Compound & Symmetry & Case & Functional & Result & lab value \\
\hline
half-Heusler ScAuSn & - & pressure: 4 GPa & r2SCAN & volume 21.8 Å3/atom & ScAuSn (F-43m) at ambient pressure: volume 22.04 Å³/atom (diffraction) \\
Zr2InSn & P4/mmm, #123 & - & HSE06 & elastic stiffness c13 74.48 GPa; elastic stiffness c33 158.7 GPa; elastic stiffness c44 60.22 GPa; Poisson's ratio (Voigt–Reuss–Hill average) 0.358; vL (polycrystal) 4.282 km s⁻¹; polycrystalline transverse sound velocity 2.015 km s⁻¹ & - \\
Nb3Cu & Cmmm, #65 & lattice fixed to that of Nb3Pd & PBEsol & density of electronic states g(E) within roughly 0.2 eV on either side of the Fermi level 0.845 states/eV per atom; average Fermi velocity 4.195 10⁵ m/s; direction-averaged ωp 5.804 eV; (ρλ)_avg over directions 8.175 10⁻¹⁶ Ω m² & - \\
TaRhAgCu & F-43m, #216 & - & WC & enthalpy of formation 0.09 eV/atom & - \\